trigonal Ga2AlInN2As2 (space group P3m1) (2 + 2 superlattice) was studied in PET-OMat-S (machine-learned potential), where its energy of formation equals 0.0 eV/atom. An isolated sheet of chromium diselenide (two layers, parallel, Se over Cr) was studied in r²SCAN+rVV10, where its density of states within about 0.2 eV of the Fermi level equals 0.587 states/eV per atom, its spin polarisation near the Fermi level equals 68.85 %, its largest spin moment on one atom equals 2.632 μB and its binding energy of the two layers equals 0.347 J/m². tetragonal La4BiSbO4 (space group P4/nmm) (2 + 2 superlattice) was studied in MACE-MPA-0 (machine-learned potential), where its shear modulus (Hill average) equals 30.09 GPa, its Young's modulus (Hill average) equals 79.00 GPa, its Poisson's ratio (Hill average) equals 0.313, its longitudinal speed of sound in a polycrystal equals 4.030 km/s, its transverse speed of sound in a polycrystal equals 2.104 km/s and its elastic Debye temperature equals 245.7 K. An isolated sheet of platinum(IV) sulfide (two layers, turned 180°, S over a deeper S) was studied in rev-vdW-DF2, where its binding energy of the two layers equals 0.351 J/m². As measured, Cs2SnCl6 (Fm-3m) has a volume of 30.97 Å³/atom (diffraction). Within PET-MAD-S 1.6 (machine-learned potential), vacancy-ordered double perovskite Cs2SnCl6 (space group Fm-3m) is found to have a volume of 32 Å³/atom. Within revPBE+D3, an isolated sheet of SnSSe (two layers, turned 180°, Se over S) (remark: doubtful) is found to have an ionization energy of 6.5 eV. tetragonal NiRuSi4 (space group P4/nmm) (2 + 2 superlattice) was studied in PET-OMat-S (machine-learned potential), where its volume equals 14 Å³/atom. In the lab, Ag (Fm-3m) shows a volume of 16.87 Å³/atom (diffraction). Within r²SCAN+D4, elemental silver is found to have a volume of 17 Å³/atom. tetragonal ZrNbCN (space group P4/mmm) (3 + 3 superlattice) was studied in PET-OMAD-S (machine-learned potential), where its energy of formation equals -1.2 eV/atom. Ga2AlBN2As2 (space group Pc) (2 + 2 superlattice) was studied in GGA-PBEsol, where its density equals 5.086 g/cm³, its mean distance to the nearest neighbour equals 1.884 Å, its lattice constant a equals 5.643 Å, its lattice constant b equals 6.941 Å, its lattice constant c equals 5.919 Å and its β of the conventional cell equals 90.42 °. Within SevenNet-l3i5 (machine-learned potential), hexagonal TaVC2 (space group P-6m2) is found to have a shear modulus (Hill average) of 100.8 GPa, a Young's modulus (Hill average) of 262.6 GPa, an elastic constant C11 of 374.6 GPa, an elastic constant C12 of 152.8 GPa, an elastic constant C13 of 93.57 GPa and an elastic constant C33 of 588.2 GPa. Within LDA, an isolated sheet of PtSSe (two layers, turned 180°, Se over Pt) (remark: doubtful) is found to have an electron affinity of 5.5 eV. Within r²SCAN+rVV10, an isolated sheet of tungsten diselenide (two layers, turned 180°, Se over a hollow) is found to have an electron affinity of 3.7 eV. An isolated sheet of GeBiSbTe4 (two layers, turned 180°, Te over a deeper Te) was studied in rev-vdW-DF2 (remark: doubtful), where its ionization energy equals 5.4 eV. monoclinic HfTiTa2N4 (space group P2/m) was studied in GGA-PBEsol, where its volume equals 10 Å³/atom. Within MACE-MPA-0 (machine-learned potential), hexagonal La2Br3Cl3 (space group P-6) (1 + 1 superlattice) is found to have a volume of 30 Å³/atom. hexagonal WMoN2 (space group P6_3/mmc) was studied in MACE-MPA-0 (machine-learned potential), where its bulk modulus equals 444 GPa. monoclinic GaAlSbAs (space group Pm) (1 + 1 superlattice) was studied in GGA-PBEsol (remark: doubtful: it includes the strain energy of another functional's geometry), where its energy of formation equals -0.2 eV/atom. orthorhombic CoPtNi (space group Imm2) was studied in LDA (VWN), where its spin polarisation near the Fermi level equals -48.06 % and its largest spin moment on one atom equals 1.808 μB. Experimentally, PdBr2 (P21/c) has a formation enthalpy of -104.2 kJ/mol (298 K). Within rev-vdW-DF2, monoclinic palladium bromide (space group C2/c) is found to have an energy of formation of -0.5 eV/atom. Within HSE06, an isolated sheet of tungsten disulphide (two layers, parallel, S over S) is found to have an ionization energy of 6.1 eV. trigonal ScGaN2 (space group P3m1) was studied in GGA-PBEsol, where its energy of formation equals -1.1 eV/atom. Within PBE+D3(BJ), a sheet of CdF2 (two layers, turned 180°, F over Cd) (remark: doubtful) is found to have an ionization energy of 8.4 eV. Within rVV10, WMoS4 (space group P-6m2) is found to have a density of 6.085 g/cm³, a mean distance to the nearest neighbour of 2.438 Å, a lattice constant a of 3.214 Å, a lattice constant c of 12.45 Å and a mean distance from S to its 3 nearest neighbours of 2.438 Å.